compound	symmetry	functional	remark	result	observed
YInO3 (yttrium indium oxide)	P6_3cm	r²SCAN	-	lattice constant a 6.288 Å; lattice constant c 12.270 Å	a = 6.26, c = 12.249 Å (diffraction)
W (tungsten)	Im-3m	MS2	-	lattice constant a 3.148 Å	a = 3.16 Å (powder, Debye-Scherrer X-ray diffraction)
natrotantite (Na2Ta4O11)	-	optB88-vdW	-	lattice constant a 6.244 Å; lattice constant c 36.891 Å	a = 6.209, c = 36.619 Å (diffraction)
WCl6 (tungsten hexachloride)	R-3	revTPSS	it relaxed far from the starting structure	lattice constant a 7.391 Å; lattice constant c 19.589 Å	a = 6.088, c = 16.68 Å (α)
orthorhombic iodine	-	PBE0	-	lattice constant a 8.356 Å; unit-cell parameter b 4.718 Å; lattice constant c 9.942 Å	a = 4.78, c = 9.77 Å (on the paper's own axes)
LiGdF4 (lithium gadolinium fluoride)	I4_1/a	r2SCAN+D3	-	lattice constant a 5.182 Å; lattice constant c 10.936 Å	-
Ba3Cr2O8 (barium chromate(V))	R-3m	PBEsol	-	lattice constant a 5.684 Å; lattice constant c 21.211 Å	a = 5.757, c = 21.388 Å (diffraction)
Yb (ytterbium)	Fm-3m	PBE+D3	-	lattice constant a 5.091 Å	a = 5.46 Å (fcc, 298 K)
cubic perovskite barium iridate	-	vdW-DF3-opt2	-	lattice constant a 4.028 Å	a = 4.101 Å (diffraction)
Sr2Si5N8	Pmn2_1	PBEsol	-	lattice constant a 5.706 Å; unit-cell parameter b 6.835 Å; lattice constant c 9.341 Å	-
Cs2ZnGe3S8	P2_1/c	LAK	it relaxed far from the starting structure	lattice constant a 7.371 Å; unit-cell parameter b 17.236 Å; lattice constant c 15.566 Å; β 125.00 °	-
rock-salt rubidium iodide	Fm-3m	RPBE	-	lattice constant a 7.752 Å	a = 7.34 Å